When BeH2 (amorphous) is measured, the density is 0.65 g/cm³ (298 K). Within r²SCANh, α-BeH2 is found to have a calculated direct gap Eg^dir of 6.72 eV, a theoretical density of 0.78 g/cm^3 and an energy relative to competing phases of -95 meV atom⁻¹.
As measured, SrTe (Fm-3m) has a smallest direct gap of 3.6 eV (optical spectroscopy). Within HSE06, cubic SrTe [I-43m, no. 217] is found to have a calculated direct gap Eg^dir of 1.54 eV.
When BaS2 (C2/c) is measured, the density is 3.84 g/cm³ (YbS2 type, single crystal, X-ray density, X-ray diffraction). When BaS2 (C2/c) is measured, the band gap is 2.72 eV (nanostructure, diffuse reflectance). monoclinic BaS2 [C2/c, no. 15] was studied in HSEsol, where its calculated direct gap Eg^dir equals 2.67 eV, its calculated energy gap including spin-orbit interaction equals 2.62 eV, its theoretical density equals 3.91 g/cm^3 and its energy relative to competing phases equals -13 meV atom⁻¹.
orthorhombic Tl3In2O5(OH)5 [Pmn21, no. 31] was studied in HSE06, where its calculated direct gap Eg^dir equals 1.85 eV and its calculated energy gap including spin-orbit interaction equals 1.82 eV.
Within HSE06, orthorhombic Ba4As2Te [Pnma, no. 62] is found to have a calculated direct gap Eg^dir of 1.69 eV.
Within HSE06, triclinic K8MnGa4Al3O16(OH)4 [P1, no. 1] is found to have a calculated direct gap Eg^dir of 1.91 eV and a calculated energy gap including spin-orbit interaction of 1.91 eV.
rhombohedral GeSeS2 [R-3, no. 148] was studied in HSE06, where its calculated direct gap Eg^dir equals 2.79 eV.
Within HSE06, pyrochlore Gd2Hf2O7 is found to have a calculated direct gap Eg^dir of 5.04 eV and a calculated energy gap including spin-orbit interaction of 4.97 eV.